Calculated properties

InGaP2 (space group Pmc21) by DFT-PBE -> volume 23.5 A^3/atom
Ni$_2$CoGe$_6$ (space group I4/mmm, #139) by PET-OMat-S (machine-learned potential) -> volume 15.4 A^3/atom
MoW$_2$NbSe$_8$ (space group Pmm2, #25), biaxial ε$_∥$ = -0.75%, (010) plane by PBE+D3(BJ) -> volume 19.8 A^3/atom
PtLi (space group P$\bar{6}$m2, #187) by CHGNet 0.3.0 (machine-learned potential) -> volume 14.1 A^3/atom; vs measured: volume 13.62 Å³/atom (diffraction)
ZnTe (space group P6$_3$mc, #186) by PET-OMat-S (machine-learned potential) -> volume 29.5 A^3/atom; vs measured: ZnTe (F-43m): volume 28.22 Å³/atom (diffraction)
Ge3Si3N8 (space group R3) by PET-OMAD-S (machine-learned potential) -> volume 10.4 A^3/atom
ScCu2GaO4 (space group P-3m1) by DFT-PBEsol -> volume 11.7 A^3/atom
rock-salt HgTe by DFT-PBEsol -> volume 27.0 A^3/atom; vs measured: HgTe (F-43m): volume 33.85 Å³/atom (diffraction)
AlGa$_4$InP$_6$ (space group P3m1, #156) by DFT-PBE -> volume 21.7 A^3/atom
cubic SrZrO3 (space group Pm-3m), at 3 GPa by PET-OMAD-S+D3(BJ) (machine-learned potential) -> volume 13.6 A^3/atom; vs measured: SrZrO3 (Pnma) at ambient pressure: volume 13.79 Å³/atom (diffraction)
Ti$_2$Zr (space group I4/mmm, #139) by PET-OMat-S (machine-learned potential) -> volume 19.2 A^3/atom
δ′-NbN by DFT (r2SCAN) -> volume 10.8 A^3/atom; vs measured: volume 10.55 Å³/atom (diffraction)
CuTaS3 (space group Pnma), +0.5% biaxial strain in the (001) plane by DFT-PBEsol -> volume 19.1 A^3/atom; vs measured: unstrained CuTaS3 (Pnma): volume 19.80 Å³/atom (diffraction)
Pd$_3$IrTi$_4$ (space group P4/mmm, #123) by DFT-PBEsol -> volume 15.1 A^3/atom
TaCu (space group P63/mmc) by PET-OMat-S (machine-learned potential) -> volume 16.4 A^3/atom
Mg$_2$GeHfO$_6$ (space group Cc, #9) by DFT (r2SCAN) -> volume 12.6 A^3/atom
rock-salt ZrN (space group Fm$\bar{3}$m, #225) by DFT-PBE -> volume 12.2 A^3/atom; vs measured: volume 11.99 Å³/atom (diffraction)
TaVC2 (space group P-6m2), +1% uniaxial strain along [0001] by PET-OMat-S (machine-learned potential) -> volume 10.1 A^3/atom
Sn2GeSi (space group P3m1) by DFT (LDA) -> volume 27.4 A^3/atom
RuFe (space group P4/nmm, #129) by PET-OMat-S (machine-learned potential) -> volume 12.6 A^3/atom
Pd$_2$Si (space group P6$_3$/mmc, #194) by DFT (r2SCAN) -> volume 14.1 A^3/atom; vs measured: Pd2Si (P-62m): volume 13.94 Å³/atom (diffraction)
CsAlO2 (space group Fd-3m) by PET-MAD-S 1.6 (machine-learned potential) -> volume 16.7 A^3/atom; vs measured: volume 16.60 Å³/atom (diffraction)
CaIrO3-type CoNaF$_3$ by DFT-PBE -> volume 11.8 A^3/atom; vs measured: CoNaF3 (Pnma): volume 11.83 Å³/atom (293 K, diffraction)
SnSiO4 (space group C2) by DFT-PBE -> volume 18.8 A^3/atom
AlPO4 (space group I-4), -2% biaxial strain in the (001) plane by DFT (r2SCAN) -> volume 14.9 A^3/atom; vs measured: unstrained AlPO4 (I-4): volume 12.94 Å³/atom (diffraction)
TlCuSe$_2$ (space group I$\bar{4}$2d, #122) by RPBE -> volume 29.0 A^3/atom; vs measured: volume 24.81 Å³/atom (diffraction)
Mg2Cd2HgS5 (space group R3m), -2.25% uniaxial strain along [0001] by PET-MAD-S 1.6+D3(BJ) (machine-learned potential) -> volume 23.9 A^3/atom
rock-salt TaC (space group Fm$\bar{3}$m, #225) by SevenNet-0 (machine-learned potential) -> volume 11.3 A^3/atom; vs measured: volume 11.04 Å³/atom (diffraction)
VFeO$_3$ (space group R3c, #161), biaxial ε$_∥$ = -3%, (0001) plane by SevenNet-l3i5 (machine-learned potential) -> volume 10.2 A^3/atom
ZrSnGeSi3N8 (space group R3m), +1.2% uniaxial strain along [0001] by DFT-PBEsol -> volume 10.3 A^3/atom
CoYTeSe (space group P3m1, #156) by PET-OMat-S (machine-learned potential) (remark: doubtful: it relaxed to a cell whose proportions differ from the given one's by over 8%) -> volume 23.7 A^3/atom
Zn$_5$MgAs$_4$ (space group P$\bar{4}$2m, #111) by DFT-PBE -> volume 21.5 A^3/atom